Calculated properties

formula, symmetry, case, method, result, expt.
orthorhombic WCoB, #62, -, r²SCAN+rVV10, centre of the filled Co d states -2.50 eV, -
KMg(CO3)(HCO3), P1, -, r2SCAN meta-GGA, net magnetic moment 0.0 μB/atom, -
trigonal RbNaBe2As2, #164, -, r2SCAN meta-GGA, net magnetic moment 0.0 μB/atom, -
Cs2Rb2BiH, Cmc21, "gap: HSE06, wavelength: 589, thickness: 500", "an independent-particle absorption spectrum (r²SCAN+rVV10, shifted to HSE06's gap)", computed height of the onset of absorption above the band gap 0.23 eV; spread of the onset of absorption between polarisations 0.11 eV; absorption coefficient at 589 nm 30.41 per μm; limiting solar efficiency of a film 500 nm thick 25.4 %; refractive index at 589 nm 3.00; birefringence at 589 nm 0.398, -
tetragonal Yb4ScAlSi4, #83, -, r2SCAN meta-GGA, bulk modulus 70 GPa, -
tetragonal calcium fluoride, #139, -, DFT (PBE), computed least direct gap 5.49 eV, CaF2 (Fm-3m): smallest direct gap = 12.1 eV (far-UV reflectance)
tetragonal NiBe2, #139, -, DFT (PBE), volume 9 Å³/atom, -
Cu2GaAlSe4, P-42c, -, HSE06 hybrid DFT, computed least direct gap 1.64 eV, -
monoclinic HSF, #4, -, r²SCAN+D4, net magnetic moment 0.0 μB/atom, -
rhombohedral alite (tricalcium silicate), -, -, r2SCAN meta-GGA, density 3.09 g/cm³; energy above competing phases 52 meV/atom; cohesive energy 6.04 eV/atom, "density = 3.02 g/cm³ (hatrurite, X-ray density)"
tetragonal SrRu2P2, #139, -, DFT (PBEsol), density 6.58 g/cm³; states at Fermi level 0.31 per eV per atom, -
Bi2UO6, P-3m1, -, r²SCAN+rVV10, formation energy -2.3 eV/atom, -
HgP2N4, I-4, -, r2SCAN meta-GGA, formation energy -0.2 eV/atom, -
orthorhombic ZrCuP, #62, -, r2SCAN meta-GGA, volume 15 Å³/atom, -
hexagonal Pr5Pt3Au, #193, compare: mixture, LDA against the same mixture, energy in LDA above the mixture of its competing phases 146 meV per atom, -
Na3NbSe4, R3c, -, DFT (PBE), net magnetic moment 0.0 μB/atom, -
orthorhombic NaNiF4, #36, -, r²SCAN+U, density 3.67 g/cm³; energy above competing phases 51 meV/atom, -
CdCl2-type nickel bromide, -, -, r2SCAN meta-GGA, formation energy -0.7 eV/atom, formation enthalpy = -52 kcal/mol (298 K)
trigonal Cu2HfZrSe4, #156, -, r2SCAN meta-GGA, volume 21 Å³/atom, -
Ge2AsTe2, R-3m, -, r²SCAN+rVV10, formation energy 0.0 eV/atom, -
SbSeI, C2/m, -, r²SCAN+rVV10, net magnetic moment 0.0 μB/atom, -
rhombohedral cesium dicyanamide, #146, -, r2SCAN meta-GGA, volume 16 Å³/atom, -
Ti2N2BrCl, Pmm2, -, r²SCAN+D3, formation energy -1.7 eV/atom, -
tetragonal germanium ditelluride, #122, -, HSEsol, computed band gap 0.8 eV, "GeTe2 (phase not stated): optical gap = 0.84 eV (film, annealed at 80 °C, partly crystallised, Tauc plot)"